Simulation summary

## PaLi3O4 in No. 139
r2SCAN results
volume: 10.7 Å³/atom

## In5CuPu in No. 123
r2SCAN results
volume: 23.3 Å³/atom

## Sc6C2I11 in No. 2
r²SCAN+rVV10 results
volume: 30.9 Å³/atom

## In5Au3Yb2 in No. 36
r2SCAN results
volume: 22.9 Å³/atom
measured: volume = 22.70 Å³/atom (293 K, diffraction)

## Ir2TiMg in No. 123
r2SCAN results
volume: 14.8 Å³/atom

## ZnNi14W in No. 123
r2SCAN results
volume: 10.9 Å³/atom

## Ag4Au3Sn in Immm
r2SCAN results
volume: 18.2 Å³/atom

## PuMnCsF6 in No. 149
r²SCAN+U results
volume: 21.9 Å³/atom